{"compound": "Cs2NaBiF6", "space_group": "P4/mmm", "system": "neutral Bi interstitial, 30-atom cell, from the pure elements", "method": "GGA-PBEsol", "defect formation energy [eV]": 4.78}
{"compound": "eta2-CuAl", "system": "(100) face, 5.9 Å thick film", "method": "GGA-PBEsol", "mean distance to the nearest neighbour [Å]": 2.411, "distance between the film's outermost nuclei [Å]": 4.669, "shortest distance between two atoms [Å]": 2.373}
{"compound": "nickel disilicide (NiSi₂)", "space_group": "Fm-3m", "system": "(111) face, 12.4 Å thick film", "method": "LDA", "density of states within about 0.2 eV of the Fermi level [states/eV per atom]": 0.311}
{"compound": "Janus SnSSe", "space_group": "P3m1", "system": "sheet, 3-layer-thick film", "method": "optB88-vdW", "remark": "doubtful", "electron affinity [eV]": 5.98}
{"compound": "PtIrGeSi", "space_group": "Pmc2₁", "system": "(010) face, 6.1 Å thick film", "method": "GGA-PBEsol", "work function [eV]": 4.90}
{"compound": "SnSi₇", "space_group": "P-43m", "method": "GGA-PBE", "highest zone-centre vibration of the computed cell [cm⁻¹]": 469.3, "energy of mixing from Si and Sn in the Fd-3m structure [meV/atom]": 80.74}
{"compound": "Si₃C", "space_group": "P-4m2", "method": "PET-OMAD-S (machine-learned potential)", "volume [Å³ per atom]": 14.6}
{"compound": "Ge₃Si₅", "space_group": "Cm", "method": "PET-MAD-S 1.6 (machine-learned potential)", "volume [Å³ per atom]": 22.3}
{"compound": "TiBrCl", "space_group": "P4/nmm", "method": "PET-OMat-S+D3(BJ) (machine-learned potential)", "energy of formation [eV per atom]": -1.20}
{"compound": "TiZrSr₂O₆", "space_group": "I4/m", "method": "GGA-PBEsol", "lattice constant a [Å]": 5.618, "lattice constant c [Å]": 8.085}
{"compound": "GaInN₂", "space_group": "R3m", "system": "neutral Ga(In) center, 28-atom host supercell, chemical potentials taken from the elemental phases", "method": "GGA-PBEsol", "defect formation energy [eV]": -1.39}
{"compound": "hexagonal lanthanum(III) chloride", "space_group": "P6₃/m", "system": "(0001) face, 4.4 Å thick film", "method": "GGA-PBE", "ionization potential [eV]": 8.25}
{"compound": "6H-ZnS", "space_group": "P63mc", "method": "HSE06@PBE", "theoretical band gap [eV]": 3.20, "lab value": "band gap = 3.84 eV (6H)"}
{"compound": "half-Heusler SnPtZr", "system": "(110) face, 9.1 Å thick film", "method": "SevenNet-l3i5+D3(BJ) (machine-learned potential)", "surface energy [J/m²]": 1.69}
{"compound": "Al₂Sc₃N₅", "space_group": "C2/m", "system": "(100) face, 13.9 Å thick film", "method": "vdW-DF-C09", "remark": "doubtful: it includes the strain energy of another functional's geometry", "surface energy [J/m²]": 2.37}
{"compound": "C54 titanium disilicide", "space_group": "Fddd", "system": "(010) face, 10.2 Å thick film", "method": "BLYP", "work function [eV]": 4.08, "lab value": "TiSi2 (Fddd): work function = 3.95 eV"}
{"compound": "TiZrBa₂O₆", "space_group": "Fm-3m", "system": "neutral V(Zr) center, supercell size: 40 atoms", "method": "LDA", "remark": "doubtful: the moment doesn't fit the electron count, so bands are partly filled on this k-mesh", "net spin moment of the cell [μB]": 3.333, "largest spin moment on one atom [μB]": 0.325}
{"compound": "Ga₆Se₅S", "system": "sheet", "method": "GGA-PBE", "remark": "doubtful", "electron affinity [eV]": 3.83}
{"compound": "Pb₂SSe", "space_group": "P4/nmm", "system": "(100) face, 6.4 Å thick film", "method": "r²SCAN", "theoretical smallest direct gap [eV]": 1.302, "lab value": "bulk PbS0.5Se0.5 (alloy, Fm-3m): band gap = 0.33 eV (300 K)"}
{"compound": "NbVTa₂O₁₀", "space_group": "Amm2", "method": "SCAN", "remark": "doubtful: it includes the strain energy of another functional's geometry", "energy of mixing from Ta3NbO10 and V3NbO10 in the Amm2 structure [meV/atom]": 15.80}
{"compound": "Sn2Ge5Si5", "space_group": "Pm", "system": "neutral Ge vacancy (site 3 of 5), 24-atom cell, from the pure elements", "method": "vdW-DF-C09", "remark": "doubtful", "defect formation energy [eV]": 2.20}
{"compound": "gold monoselenide (AuSe)", "space_group": "C2/m", "system": "(010) face, 7.5 Å thick film", "method": "GGA-PBEsol", "surface energy [J/m²]": 0.88}
{"compound": "marcasite-type FeSe2", "space_group": "Pnnm", "system": "(100) surface, 7.0 Å film", "method": "LDA", "remark": "doubtful", "mean distance to the nearest neighbour [Å]": 2.229, "distance between the film's outermost nuclei [Å]": 6.832, "shortest distance between two atoms [Å]": 2.185}
{"compound": "LiP5", "space_group": "Pna21", "system": "(100) surface, 5.3 Å film", "method": "PET-OMAD-S (machine-learned potential)", "surface energy [J/m²]": 0.70}